RePd₆Au₂ (C2/m), -0.5% biaxial strain in the (010) plane; r2SCAN; atomic volume: 15 Å³/atom
Ti₃CrCN (Amm2), spins up-up-down; r2SCAN (remark: doubtful); atomic volume: 12 Å³/atom
B19 TiAu martensite, at 2.5 GPa; PBEsol; atomic volume: 16 Å³/atom [measured: TiAu (Pm-3m) at ambient pressure: volume = 17.23 Å³/atom (diffraction)]
C6H4F8N2O6 (P-1); HSE06+D3; atomic volume: 11 Å³/atom [measured: volume = 11.69 Å³/atom (293 K, diffraction)]
Na₅CuAs₂ (R-3m); PBEsol; atomic volume: 22 Å³/atom
D019 Ni₃Sn; PBEsol; atomic volume: 12 Å³/atom [measured: volume = 12.89 Å³/atom (diffraction)]
InTe2 (P-3m1), -1% biaxial strain in the (10-10) plane; r2SCAN; atomic volume: 30 Å³/atom
Sc₄InN₅ (I4/m); r2SCAN; atomic volume: 12 Å³/atom
Mg₃TaAu₄ (P4/mmm); PBEsol; atomic volume: 17 Å³/atom
1T-niobium(IV) sulfide (P-3m1); optPBE-vdW; atomic volume: 20 Å³/atom
NbAuGa (P6₃/mmc); r2SCAN; atomic volume: 17 Å³/atom
Ba3SrNb2O9 (P-3m1), -1.2% uniaxial strain along [11-20]; r2SCAN; atomic volume: 16 Å³/atom [measured: unstrained Ba3SrNb2O9 (P63/mmc): volume = 16.33 Å³/atom (diffraction)]
LaAg₃Sb₂ (P-3m1); PBEsol; atomic volume: 23 Å³/atom
Sn6S2PoTe3 (C2/m), +2.25% uniaxial strain along [010]; SOGGA; atomic volume: 28 Å³/atom
ZrNi₂Cu₃ (P6/mmm); r2SCAN; atomic volume: 13 Å³/atom
Mg3CdHf4Pt6 (Pm); r2SCAN; atomic volume: 19 Å³/atom